DFT results

Task: estimate the rev-vdW-DF2 result for GeBi₂Te₄ in R3̄m.
Answer: volume per atom 32 Å3/atom
Measurements on it find a volume of 29.61 Å³/atom (diffraction).